Calculated properties

Crystal & Space group & Case & Theory & Remark & Calculated minimum direct band gap [eV] & experiment \\
\hline
Mg3Cd3As4 & P-42m & - & PBE0 & - & 1.159 & - \\
trigonal Hf$_2$SSe$_3$ & P3m1 & - & DFT (LDA) & - & 1.161 & Hf2SSe3 (alloy, P-3m1): band gap = 1.35 eV (300 K, optical absorption edge) \\
gahnite (Al$_2$O$_4$Zn) & - & -2.4% biaxial (001) strain at constant perpendicular cell length & PBE+D3(BJ) & - & 4.196 & - \\
trigonal GaSb$_2$Sc & P3m1 & - & GW (G0W0@PBE) & - & 1.129 & - \\
monoclinic MgO$_2$Zn & Cm & - & HSE06@PBE & - & 3.580 & MgO2Zn (alloy, P63mc): band gap = 4.5 eV (film) \\
tetragonal BaO$_6$PbSn$_2$ & P4/mmm & - & HSE06@PBE & - & 3.567 & - \\
trigonal Ge$_3$Si & P3m1 & -4.5% biaxial (0001) strain at constant perpendicular cell length & revPBE & doubtful: the gap is so narrow that the bands may be crossed or inverted & 0.647 & - \\
Ba2CdB6O12 & R-3 & +3% shear strain between [1-100] and [0001] & HSE06@PBE & - & 6.377 & - \\